RbCaVI5Cl [P1] was studied in r2SCAN, where its V/N equals 41.9 Å^3/atom. intermetallic SrCa2Zn2 [I4/mmm] was studied in r2SCAN, where its V/N equals 31.7 Å^3/atom. Mg5STe3Se [Cm] was studied in PET-MAD-S 1.6 (machine-learned potential), where its V/N equals 29.7 Å^3/atom. Within PBEsol, intermetallic Sc4Co2Au [R-3m] is found to have a V/N of 17.5 Å^3/atom. NbVC [Pnma] was studied in PBEsol, where its V/N equals 12.3 Å^3/atom. Sc2BiO2 (scandium bismuth oxide) [I4/mmm] was studied in MS1, where its V/N equals 17.4 Å^3/atom. Hf2NiP [P21/m] was studied in MACE-MPA-0 (machine-learned potential), where its V/N equals 16.1 Å^3/atom. Within r2SCAN, reidite (zirconium(IV) silicate) is found to have a V/N of 9.9 Å^3/atom. As measured, it has a volume of 10.09 Å³/atom (diffraction). Within PET-OMAD-S (machine-learned potential), TaVCuPtPd12 [Immm] is found to have a V/N of 14.4 Å^3/atom. Within PBEsol, La2CoPtO6 (lanthanum cobalt platinum oxide) [P21/c] is found to have a V/N of 12.3 Å^3/atom. Within PBEsol, RhAlIn2 [Pnma] is found to have a V/N of 19.1 Å^3/atom. intermetallic WPd4Au [Pmmm] was studied in r2SCAN, where its V/N equals 15.3 Å^3/atom. Within HSE06, intermetallic Ta3Au2 [I4/mmm] is found to have a V/N of 17.5 Å^3/atom. Rh5Si2Ge [Pbam] was studied in r2SCAN, where its V/N equals 13.6 Å^3/atom. Within SevenNet-0 (machine-learned potential), intermetallic Ti2MoGa2 [P4/mbm] is found to have a V/N of 16.0 Å^3/atom. Ir4Co3Ru2 [Imm2] was studied in PBEsol, where its V/N equals 12.7 Å^3/atom. Within PBEsol, Zn3Se2Te [Cc] is found to have a V/N of 24.1 Å^3/atom. Within r2SCAN, V12Mo2SiGe [Fm-3] is found to have a V/N of 13.6 Å^3/atom. Within HISS, Rh2Pt4In5Sn3 [Pm] is found to have a V/N of 20.5 Å^3/atom. CaSnO3 [Cmcm] was studied in MACE-MPA-0 (machine-learned potential), where its V/N equals 12.6 Å^3/atom. Experimentally, CaSnO3 (Pm-3m) has a volume of 10.97 Å³/atom (diffraction). Within r2SCAN, intermetallic Pt10CuAg [Cm] is found to have a V/N of 15.3 Å^3/atom. Within r2SCAN, intermetallic In5Sn6 [C2/m] is found to have a V/N of 27.9 Å^3/atom. intermetallic Fe4Co5 [I4/mmm] was studied in PET-OMat-S (machine-learned potential), where its V/N equals 11.4 Å^3/atom. Within PBEsol, Al5AsTe2Se2 [Immm] is found to have a V/N of 21.2 Å^3/atom. ZrCo2Ni4 [I4/mmm] was studied in PBEsol, where its V/N equals 11.8 Å^3/atom. Sr3SiCl2 [Immm] was studied in r2SCAN, where its V/N equals 31.3 Å^3/atom. Within PBEsol, BeZnTe2 (beryllium zinc telluride) [Pmc21] is found to have a V/N of 24.8 Å^3/atom. intermetallic Ti6MoCu [I4/mmm] was studied in EAM (force field) (remark: doubtful: it relaxed to a cell whose proportions differ from the given one's by over 8%), where its V/N equals 16.8 Å^3/atom. Within r2SCAN, Tl2ZrBr6 (thallium zirconium bromide) [C2/m] is found to have a V/N of 33.4 Å^3/atom. UCuO4 (uranium copper oxide) [P21/c] was studied in r2SCAN, where its V/N equals 13.0 Å^3/atom. Within r2SCAN, ordered HgSn0.5Ge0.5As0.5P1.5 [P1] is found to have a V/N of 24.6 Å^3/atom. TiWP2 (titanium tungsten phosphide) [P-3m1] was studied in SevenNet-l3i5 (machine-learned potential), where its V/N equals 14.6 Å^3/atom.